Simulation summary

Crystal; Symmetry; Case; Functional; Remark; Result; measured
AuAg(112̄0) surface; No. 187; 5.8 Å thick layer; PBEsol+D3(BJ); -; work function 4.7 eV; -
TiIrBr₆; No. 5; -; LDA; -; net magnetic moment 0.1 μB per atom; -
LaYO₃ (lanthanum yttrium oxide); No. 155; (101̄0) surface plane, 6.9 Å thick layer; PBEsol; -; computed band gap 2.8 eV; -
Hf₂CO(101̄0) surface; No. 166; 5.6 Å thick layer; PBEsol; -; density of states within about 0.2 eV of the Fermi level 0.475 states/eV per atom; -
MoRu₃(0001) surface; No. 194; 8.6 Å thick layer; PBEsol; -; density of states within about 0.2 eV of the Fermi level 1.024 states/eV per atom; -
In₂GaSbAs₂; No. 156; -; PBEsol; -; volume 28 Å³ per atom; -
TaAs (tantalum arsenide); No. 109; -; HSEsol; doubtful: the step to a band edge, which was taken from another method's bands, may not hold here; computed band gap 0.0 eV; -
Al₂B₂P₃Sb; No. 1; -; LAK; -; density of states within about 0.4 eV of the Fermi level 0.164 states/eV per atom; -
RbNaLi₂O₂(1 0 0) surface; No. 31; 6.9 Å thick layer; HSE06@PBE; -; computed band gap 2.8 eV; -
tetragonal tin monoxide; -; 2D form, 2-layer slab; r2SCAN+D3(BJ); -; cleavage energy 0.5 J/m²; -
wurtzite gallium nitride(101̄0) surface; -; 11.0 Å thick layer; PBE; -; electron affinity 4.5 eV; electron affinity = 4.06 eV ((10-10) face, scanning tunnelling spectroscopy in vacuum)
PtInGa; F-43m; (110) surface, 6.6 Å film; PBE; doubtful; density of states within about 0.2 eV of the Fermi level 0.635 states/eV per atom; -
ε-molybdenum trioxide; -; vanadium incorporated on the molybdenum sublattice, substituted fraction x = 1/8; LDA+U; doubtful; "net spin moment of the cell 0.279 μB; largest spin moment on one atom 0.091 μB"; -
MgHf₂O₅(0 0 1) surface; No. 63; 10.4 Å thick layer; SevenNet-l3i5 (machine-learned potential); -; surface energy 1.6 J/m²; -
GePbSi₂C₃Sn; No. 8; -; PET-OMAD-S (machine-learned potential); -; "shear modulus (Hill average) 63.49 GPa; Young's modulus (Hill average) 162.4 GPa; highest zone-centre vibration of the computed cell 714.4 cm⁻¹; energy of mixing from GeSi3C3Sn and GePb3C3Sn in the Cm structure 59.24 meV/atom"; -
sillimanite (Al₂SiO₅); No. 62; Cr_Si, substituted fraction x = 1/4; r2SCAN; -; "lattice constant a 7.711 Å; lattice constant b 5.813 Å; lattice constant c 7.533 Å; mean distance from the doped site to its 4 nearest neighbours 1.764 Å; change in volume per atom 1.796 %"; -
MgZnSe2; P3m1; -; PBE; doubtful: it includes the strain energy of another functional's geometry; formation energy -1.0 eV per atom; -
Sn₂GeSi₃N₈; No. 6; -; PBE; doubtful; hole mass (harmonic mean over directions) 1.926 m_e; -
Mg₄Ag₃Au; No. 229; -; PET-MAD-S 1.6 (machine-learned potential); -; formation energy -0.3 eV per atom; -
La4ScIn3O12; P-1; -; PBEsol; -; mean electron effective mass 0.53 electron masses; -
Al₆P₄SbAs; No. 8; -; HSE06@PBE; -; computed band gap 1.8 eV; -
TaZrCN; P4/mmm; -; vdW-DF-cx; -; density of states within about 0.4 eV of the Fermi level 0.321 states/eV per atom; -
MgFeClI₃; -; 2D form; r2SCAN; doubtful; ionization potential 5.5 eV; -
alpha′-Ag3In; Pm-3m; neutral O interstitial, 32-atom cell, In-rich; r2SCAN; doubtful: it includes the strain energy of another functional's geometry; formation energy -1.1 eV; -